Calculated properties

Compound; Symmetry; Case; Method; Remark; Result; experimental value
As2CdP2Zn; #1; -; GAM; -; frequency of the highest optical mode at Γ in the computed cell 377.6 cm-1; -
MoNi4; I4/m; -; SevenNet-l3i5 (machine-learned potential); -; frequency of the highest optical mode at Γ in the computed cell 250.5 cm-1; -
HfLa2O7Zr; #8; -; DFT (r2SCAN); -; "frequency of the highest optical mode at Γ in the computed cell 787.1 cm-1; energy relative to the composition-weighted average of La2Zr2O7 and La2Hf2O7 in their C2/m forms 0.001 meV atom⁻¹"; -
Cu2Ga2STe3; #5; -; hybrid DFT (HSE06); -; "frequency of the highest optical mode at Γ in the computed cell 310.7 cm-1; energy relative to the composition-weighted average of CuGaS2 and CuGaTe2 in their I-42d forms 29.38 meV atom⁻¹"; -
CrLaO3; #167; -; DFT-PBEsol; not the ground state; "frequency of the highest optical mode at Γ in the computed cell 693.5 cm-1; maximum atom-resolved spin moment 2.420 μB"; CrLaO3 (Pnma): ordered moment 2.8 μB (for Cr, give or take 0.2)
F6FeIn; #2; -1.5% [11-20] uniaxial strain; DFT-PBEsol; -; "frequency of the highest optical mode at Γ in the computed cell 590.7 cm-1; maximum atom-resolved spin moment 4.039 μB; E_strained − E_unstrained 0.261 meV atom⁻¹; uniaxial normal stress (compression negative) -0.399 GPa"; -
ordered GeI1.25Br0.75; #8; -; r2SCAN+rVV10; -; "frequency of the highest optical mode at Γ in the computed cell 185.6 cm-1; energy relative to the composition-weighted average of GeI2 and GeBr2 in their P-3m1 forms 6.497 meV atom⁻¹"; -
PtS4Zr; #12; -; r2SCAN+D3(BJ); -; frequency of the highest optical mode at Γ in the computed cell 355.9 cm-1; -